First-principles data

EAM (force field) run on CoFeTa4 (space group I422), +4.5% [110]/[001] shear strain finished: wavenumber of the lowest-lying optical phonon at the Brillouin zone centre (negative if imaginary) = 71.78 cm^-1
DFT-LDA run on Al5C3N (space group P63mc), uniaxial strain ε = +1% along [11-20] finished: atomic volume = 11.2 Å³/atom; vs observed: unstrained Al5C3N (P63mc): volume = 11.22 Å³/atom (diffraction)